Calculated properties

| Compound | Space group | System | observed | Method | Result |
|---|---|---|---|---|---|
| In5GaP4Bi2 | P3m1 | - | - | PBEsol | elastic constant C33 94.30 GPa; elastic constant C44 14.75 GPa; Poisson's ratio (Voigt–Reuss–Hill average) 0.339; isotropic aggregate V_P 3.654 km s⁻¹; S-wave velocity of the polycrystalline material 1.804 km s⁻¹; elastic Debye temperature θ_D 198.1 K |
| InAl₃As₂Sb₂ | R3m | - | - | optB88-vdW | V/N 28.2 Å3/atom |
| MgK2ZnH6 | Fm-3m | - | - | PBEsol+D3(BJ) | Γ-point frequency of the computational cell's topmost phonon branch 1454 cm^-1 |
| Sc₂NbSiO₇ | Cm | fixed Sc₂NbVO₇ cell | - | r2SCAN | frequency of the lowest Γ-point optical mode (negative values denote imaginary frequencies) 64.39 cm^-1 |
| SrHg | Pm3̄m | - | volume = 30.93 Å³/atom (diffraction) | PET-OMAD-S (machine-learned potential) | V/N 30.0 Å3/atom |
| Mg₃ZnSTe₃ | Pmm2 | - | - | PBEsol | E_form -0.84 eV/atom |
| MgZrN₂ | R3̄m | +2% biaxial strain parallel to (0001) | - | LDA | total energy per atom referenced to zero strain 13.92 meV per atom; mean in-plane stress σ_∥ (positive = tensile) 9.939 GPa |
| SrV₂O₆ | C2/m | +0.8% biaxial strain parallel to (010) | - | r2SCAN | static dielectric constant κ 20.3 |